Simulation summary

Crystal  Space group  Case  Functional  Remark  Result  experimental value
CaCu₄P₂  P4₂/mnm, #136  -  r2SCAN meta-GGA  -  modulus of elasticity in shear 61 GPa; Young's modulus 156 GPa  -
rhombohedral YOF  R-3m  -  an estimate of Ce³⁺'s light (PBEsol ΔSCF and a learned potential's force constants, scaled to measurement)  -  estimated E_em (Ce³⁺, 5d→4f) 3.32 eV  -
Mg₁₀ZnO₁₀(OH)F  R3m, #160  -  r2SCAN+rVV10, without spin-orbit coupling, over all directions  -  conduction-band effective mass 0.52 m₀  -
Pt₂B  P3̄m1, #164  -  r2SCAN+D4  -  atomic volume 13 A^3/atom  -
LaB₂C₂(112) surface  P4/mbm, #127  -  r2SCAN+rVV10  -  γ_surf 1.9 J/m²  -
CuNiVO₄  Cmcm, #63  -  r2SCAN+U  -  enthalpy of formation -1.7 eV per atom  -
BiReO₄  Cmcm, #63  -  r2SCAN meta-GGA  -  enthalpy of formation -1.6 eV per atom  -
Lu2ZnGa2O7  P63mc  -  r2SCAN meta-GGA  -  bulk modulus K 181 GPa  -
Li₂BaSiS₄(100) surface  I4̄2m, #121  -  r2SCAN meta-GGA  -  γ_surf 0.5 J/m²  -
paraelectric SbSI  -  -  r2SCAN+rVV10  -  calculated density 5.17 g/cm3; energy above the lowest-energy combination of other phases -39 meV atom⁻¹; cohesive energy (E_coh) 2.82 eV per atom  density = 5.33 g/cm³ (308 K, X-ray)
GaZr₄N₄(0001) surface  R3m, #160  -  r2SCAN meta-GGA  -  γ_surf 1.3 J/m²  -
Na₄CaMgPd₄  Cmmm, #65  -  r2SCAN meta-GGA  -  bulk modulus K 23 GPa  -
NaCo₂ThN₂  P4₂/nnm, #134  -  r2SCAN meta-GGA  -  net spin moment 0.5 μB per atom  -
RbNi12CuZn9Sb2  P4mm  -  r2SCAN meta-GGA  -  bulk modulus K 88 GPa  -
K₂BaOTe  Imma, #74  I atom occupying a Te lattice site  a hydrogen-like model (on r2SCAN's band mass)  a hydrogen-like estimate  E_C − E_D 0.02 eV; trap depth of the deepest defect level, relative to the nearest band edge 0.02 eV  -
Fe₄As₂O₉  P321, #150  element: Li  r2SCAN+U  -  Li insertion capacity 51 mAh/g  -